ordered HgSe$_{0.5}$Te$_{0.5}$ [R$\bar{3}$m] was studied in LDA, where its atomic volume equals 23.7 Å3/atom.
L10 GaTi (-1.2% (001) biaxial strain) was studied in PBEsol, where its density of states within about 0.2 eV of the Fermi energy equals 0.699 states/eV per atom, its average electron speed at the Fermi level equals 4.198 10⁵ m/s and its strain energy equals 3.186 meV per atom.
Ga$_{5}$In$_{2}$N$_{7}$ [I$\bar{4}$m2] was studied in SevenNet-0+D3(BJ) (machine-learned potential), where its c$_{44}$ equals 101.5 GPa.
When unstrained Cu (fcc, Fm-3m) is measured, the density is 8.92 g/cm³ (298 K). hcp Cu [P6$_{3}$/mmc] (+1% uniaxial deformation along [11$\bar{2}$0]) was studied in PBE, where its c equals 4.188 Å, its mass density equals 8.760 g/cc, its mean NN distance equals 2.568 Å, its min. Cu–1NN distance equals 2.568 Å, its d$_{max}$ from Cu to its first coordination shell equals 2.597 Å and its average transverse strain equals -0.339 %.
AuFeOS [R3m] was studied in r²SCAN, where its net magnetic moment μ equals 0.54 μB per atom.
Experimentally, LiBr (Fm-3m) has a volume of 20.81 Å³/atom (diffraction). Within vdW-DF2, LiBr [Pm-3m] is found to have an atomic volume of 23.4 Å3/atom.
MgO$_{4}$Sn$_{2}$ [C2/m] was studied in LDA, where its theoretical band gap E$_{g}$ equals 0.65 eV.
Within PBE, TaNb3C4 [Pmm2] is found to have a mass density of 7.965 g/cc, a mean NN distance of 2.142 Å, a cell parameter a of 3.742 Å, a b-axis length of 4.420 Å, a c of 6.399 Å and an avg. NN distance at the C site (4 neighbors) of 2.163 Å.
Within SevenNet-l3i5+D3(BJ) (machine-learned potential), B$_{2}$NP [P$\bar{6}$m2] (remark: doubtful: it relaxed to a cell whose proportions differ from the given one's by over 8%; without LO-TO splitting) is found to have a highest-frequency Γ mode without LO–TO splitting of 1198 cm-1.
Within LAK, AlFeO$_{6}$Sb$_{2}$ [Pmm2] (remark: not the ground state) is found to have a net magnetic moment μ of 0.50 μB per atom.
Within r²SCAN, C$_{2}$SiTi [P3m1] is found to have a ΔE$_{f}$ of -0.29 eV/atom.
Within PBEsol, L12 Cu3Ag [Pm-3m] (remark: without LO-TO splitting) is found to have a highest-frequency Γ mode without LO–TO splitting of 233 cm-1.